First-principles data

Q: What does DFT (PBEsol) give for rhombohedral Sb (under 2 GPa)?
A: The cell length a is 4.284 Å, the c-axis length is 10.79 Å, the density is 7.072 g/cc, the mean nearest-neighbour (NN) spacing is 2.920 Å, the distance from antimony to the closest atom in its first coordination shell is 2.920 Å and the largest Sb–ligand distance in the first coordination shell is 3.210 Å.
Measurements on Sb (A7, R-3m) at ambient pressure find a = 4.299, c = 11.251 Å (293 K). Measurements on Sb (R-3m) at ambient pressure find a density of 6.691 g/cm³ (at STP).

Task: estimate the DFT (PBEsol) result for Ca3La (Pm-3m).
Answer: highest phonon frequency at q = 0 for the cell used in the calculation 168.9 1/cm and ΔE_mix vs. Fm-3m Ca and Fm-3m La 120.5 meV/atom

Q: What does GW (G0W0 from PBE) give for zinc-blende BeS (uniaxial strain ∥ [111]: -1.5%)?
A: The calculated min. direct gap is 7.148 eV.

Task: estimate the DFT (PBEsol) result for antifluorite Rb2Se (Fm-3m).
Answer: calculated min. direct gap 2.166 eV

Task: estimate the DFT-LDA result for half-Heusler AlLiSi (+2% biaxial strain parallel to (110)).
Answer: cell volume per atom 17.4 Å3/atom
When unstrained AlLiSi (F-43m) is measured, the volume is 17.38 Å³/atom (diffraction).

Q: What does DFT (PBEsol) give for Cu?
A: The cell volume per atom is 11.3 Å3/atom.
Experiment gives it a volume of 11.58 Å³/atom (diffraction).

Task: estimate the DFT (PBE) result for rock-salt PbTe (Fm-3m) (+1.5% biaxial strain parallel to (001)).
Answer: strain energy E_s 4.921 meV/atom and mean in-plane normal stress in the tension-positive convention 1.499 GPa

Q: What does PET-OMAD-S (machine-learned potential) give for alpha-GeTe (under 1.5 GPa) (remark: without LO-TO splitting)?
A: The highest phonon wavenumber at q = 0 (without LO–TO splitting) is 89 1/cm.
When GeTe (rhombohedral, R3m) at ambient pressure is measured, the highest zone-centre phonon is 140 cm⁻¹ (A1 mode, Raman).

Task: estimate the DFT (PBEsol) result for C54 TiSi2 (Fddd) (uniaxial strain ∥ [010]: +1.5%).
Answer: cell volume per atom 14.0 Å3/atom
Measurements on unstrained TiSi2 (Fddd) find a volume of 14.14 Å³/atom (diffraction).

Task: estimate the revTPSS result for half-Heusler NiMgSb (F-43m).
Answer: cell volume per atom 18.1 Å3/atom

Task: estimate the DFT (PBEsol) result for HfRh3 (Pm-3m).
Answer: resistivity ρ at 300 K 11.5 μΩ-cm

Q: What does DFT (PBEsol) give for cubic LiNaS (F-43m)?
A: The calculated energy gap is 3.06 eV.

Task: estimate the optB86b-vdW result for trigonal MoWTaN3 (P3m1).
Answer: average DOS within approximately ±0.2 eV of the Fermi level 0.465 states/eV per atom

Q: What does SevenNet-l3i5 (machine-learned potential) give for ScAlN2 (P3m1) (+0.8% biaxial strain in the (0001) plane)?
A: The cell volume per atom is 12.7 Å3/atom.

Q: What does RPBE give for D022 TaAl3 (I4/mmm)?
A: The cell volume per atom is 16.0 Å3/atom.
When it is measured, the volume is 15.75 Å³/atom (293 K, diffraction).

Task: estimate the r2SCAN meta-GGA result for rhombohedral InNaF2 (R-3m).
Answer: cell volume per atom 14.8 Å3/atom

Task: estimate the r2SCAN meta-GGA result for WSiC2 (P-4m2).
Answer: E_form 0.42 eV per atom

Task: estimate the r2SCAN meta-GGA result for trigonal TiNb2C3 (P-3m1).
Answer: average DOS within approximately ±0.2 eV of the Fermi level 0.314 states/eV per atom

Task: estimate the DFT (PBEsol) result for tetragonal Pd2CaP2 (I4/mmm).
Answer: cell length a 4.114 Å, c-axis length 9.613 Å, density 6.426 g/cc and mean nearest-neighbour (NN) spacing 2.468 Å
When Pd2CaP2 (I4/mmm) is measured, a = 4.147 Å (ThCr2Si2 type, X-ray powder diffraction).

Task: estimate the rev-vdW-DF2 result for inverse perovskite BaLiF3.
Answer: calculated min. direct gap 6.687 eV
In the lab, it shows an optical gap of 10.08 eV (single crystal, VUV absorption edge).

Q: What does DFT (PBEsol) give for cubic BiK3 (remark: doubtful: the gap is so narrow that the bands may be inverted)?
A: The CBM effective mass is 0.04 mₑ.

Task: estimate the BLYP result for rock-salt ZrC (Fm-3m) (+1.5% biaxial strain in the (001) plane).
Answer: average DOS within approximately ±0.2 eV of the Fermi level 0.152 states/eV per atom, mean Fermi velocity ⟨v_F⟩ 5.471 10⁵ m/s, orientationally averaged unscreened plasma frequency 3.003 eV, in-plane Drude plasma frequency 3.021 eV, (ρλ)_avg over directions 33.85 10⁻¹⁶ Ω m² and (ρλ)_ab 33.22 10⁻¹⁶ Ω m²

Q: What does DFT (PBE) give for c-BN (uniaxial strain ∥ [001]: +2.4%)?
A: The cell volume per atom is 6.0 Å3/atom.
As measured, unstrained BN (F-43m) has a volume of 5.91 Å³/atom (diffraction).

Q: What does PET-OMAD-S (machine-learned potential) give for half-Heusler FeVSb?
A: The isotropic shear modulus μ (Hill approximation) is 43.75 GPa, the aggregate Young's modulus Y (VRH) is 120.2 GPa, the elastic stiffness constant C11 is 270.7 GPa, the elastic stiffness constant C12 is 103.5 GPa, the elastic stiffness constant C44 is 27.48 GPa and the highest phonon frequency at q = 0 for the cell used in the calculation is 305.6 1/cm.

Task: estimate the DFT (PBEsol) result for ilmenite-type MgGeO3.
Answer: isotropic shear modulus μ (Hill approximation) 99.78 GPa, aggregate Young's modulus Y (VRH) 252.2 GPa, elastic stiffness constant C11 357.0 GPa, elastic stiffness constant C12 138.1 GPa, elastic stiffness constant C13 84.36 GPa and elastic stiffness constant C33 291.7 GPa

Q: What does PBEsol+U give for ZnO?
A: The CBM effective mass is 0.17 mₑ.
Experimentally, it has an electron mass of 0.24 m_e (298 K).

Q: What does DFT (PBEsol) give for sellaite (MgF2)?
A: The cell volume per atom is 10.9 Å3/atom.
When it is measured, the volume is 10.88 Å³/atom (diffraction).

Q: What does WC give for NaZnN (F-43m)?
A: The cell volume per atom is 12.2 Å3/atom.

Task: estimate the PET-MAD-S 1.6+D3(BJ) (machine-learned potential) result for CaO (uniaxial strain ∥ [001]: +1.5%).
Answer: strain energy E_s 1.873 meV/atom and longitudinal stress in uniaxial tension (+) or compression (−) 2.866 GPa

Q: What does PET-OMat-S (machine-learned potential) give for Cu2O (Pn-3m) (+1.5% uniaxial strain along [001]) (remark: without LO-TO splitting)?
A: The highest phonon wavenumber at q = 0 (without LO–TO splitting) is 625 1/cm.
As measured, unstrained Cu2O (Pn-3m) has a highest zone-centre phonon of 79 meV (Γ4- (Γ15-) mode).

Task: estimate the DFT (PBEsol) result for tetragonal ZnMg2O3 (I4/mmm) (+0.75% biaxial strain parallel to (001)).
Answer: out-of-plane strain ε_⊥ for the (001) orientation -0.586 %

Q: What does DFT (PBEsol) give for FeSi-type OsSi?
A: The elastic stiffness constant C44 is 158.7 GPa and the VRH Poisson's ratio is 0.340.